DFT results

With DFT (PBEsol), we obtain for orthorhombic CdAl<sub>2</sub>O<sub>4</sub> [#74] an electron effective mass m* of 0.29 m₀. As measured, Ru2Ge3 (Pbcn) has a volume of 14.68 Å³/atom (diffraction). Calculations on rhombohedral Ru<sub>2</sub>Ge<sub>3</sub> [#167] with DFT (PBEsol) yield an atomic volume of 16.7 Å³ per atom. Calculations on corundum-type V<sub>2</sub>O<sub>3</sub> [#167] (at 3 GPa) with HSE06 hybrid DFT yield a total magnetic moment per atom of 0.80 μ_B/atom. In the lab, unstrained TiRu (Pm-3m) shows a volume of 14.47 Å³/atom (diffraction). Calculations on CsCl-type TiRu (-0.5% uniaxial strain along [111]) with DFT (PBEsol) yield an atomic volume of 14.1 Å³ per atom. Calculations on monoclinic AgCu<sub>3</sub> [#12] (+1.2% biaxial strain in the (001) plane) with r2SCAN meta-GGA yield a first-shell Ag bond distance (max.) of 2.705 Å and an ε<sub>⊥</sub> (normal to the (001) plane) of -1.757 %. With HSE12s, we obtain for orthorhombic PtPdNiGa [#47] a total magnetic moment per atom of 0.24 μ_B/atom. Calculations on orthorhombic PbSiGe<sub>2</sub> [#38] (+1.6% uniaxial strain along [100], other dimensions held) with DFT (PBEsol) yield a calculated energy band gap of 0.00 eV. With r2SCAN meta-GGA, we obtain for orthorhombic Ca<sub>3</sub>MgZn<sub>3</sub> [#44] an average DOS within approximately ±0.2 eV of the Fermi level of 0.661 states/eV per atom. With optPBE-vdW, we obtain for the copper mercury tin telluride Cu2HgSnTe4 [I-42m] an E<sub>f</sub> of -0.12 eV atom⁻¹. With DFT (PBEsol), we obtain for CeGd2In3 [P4/mmm] a min. optical phonon freq. at Γ (imag. as negative) of 58.44 cm-1. With LAK, we obtain for hexagonal Ga<sub>2</sub>AlN<sub>2</sub>P [#186] an average DOS within approximately ±0.4 eV of the Fermi level of 0.043 states/eV per atom. With r²SCAN+D3(BJ), we obtain for monoclinic C<sub>16</sub>H<sub>11</sub>BrO [#14] (at 2 GPa) a harmonic average of the effective mass of holes over crystal directions of 3.022 m₀. When unstrained ZnPo (F-43m) is measured, the volume is 31.39 Å³/atom (diffraction). With r²SCAN0, we obtain for hexagonal ZnPo [#186] (+3% biaxial strain in the (0001) plane) an atomic volume of 32.7 Å³ per atom. Calculations on tetragonal TiAu<sub>4</sub> [#87] (+1% biaxial strain in the (001) plane) with optPBE-vdW yield an atomic volume of 17.7 Å³ per atom. With TM, we obtain for YCr2AlO6 [R3] (R3 order with 12% unlike pairs) (remark: not the ground state) a largest local magnetic moment (spin contribution) of 2.836 μ_B. With PET-MAD-S 1.6 (machine-learned potential), we obtain for orthorhombic MgScPd<sub>2</sub> [#65] (remark: without LO-TO splitting) a top zone-centre optical mode of 283 cm-1. With r2SCAN meta-GGA, we obtain for rhombohedral KBe<sub>2</sub>BO<sub>3</sub>F<sub>2</sub> [#167] (+6.75% shear strain between [11-20] and [0001]) a strain energy per atom of 3.729 meV per atom and a shear stress component of 1.513 GPa. Calculations on C4H8N2Te4 [C2/m] with r²SCAN+D3(BJ) yield an E<sub>f</sub> of 0.15 eV atom⁻¹. With r2SCAN meta-GGA, we obtain for trigonal MgZn<sub>3</sub>S<sub>3</sub>Te [#156] (+2.25% shear strain between [0001] and [1-100]) a mean NN distance of 2.382 Å, a shortest S nearest-neighbour distance of 2.321 Å and a first-shell S bond distance (max.) of 2.456 Å. Calculations on Si3GeC6 [Cm] (+2.4% uniaxial strain along [100]) with mTASK yield a photon energy at which the absorption coefficient reaches 10 μm⁻¹ of 4.194 eV, a power reflection coefficient at 589 nm of 21.29 %, an index of refraction at 589 nm of 2.713, an imaginary refractive index (589 nm) of 0.019, an index of refraction at 193 nm of 3.458 and an imaginary refractive index (193 nm) of 1.021. With HSE06 hybrid DFT, we obtain for tetragonal TiCo<sub>2</sub>Ge [#123] (remark: doubtful: a missing or small moment may come from starting with too little spin, or none) an average DOS within approximately ±0.4 eV of the Fermi level of 0.425 states/eV per atom. Calculations on tetragonal Rb<sub>2</sub>MgBr<sub>2</sub>Cl<sub>2</sub> [#139] (on the lattice of Cs2MgBr2Cl2) with r2SCAN meta-GGA yield a harmonic average of the effective mass of holes over crystal directions of 2.415 m₀. Calculations on Ti<sub>2</sub>AlC MAX phase with SevenNet-0 (machine-learned potential) yield an atomic volume of 14.0 Å³ per atom. Calculations on tetragonal Al<sub>3</sub>PAs<sub>2</sub> [#119] with r2SCAN meta-GGA yield an E<sub>f</sub> of -0.67 eV atom⁻¹.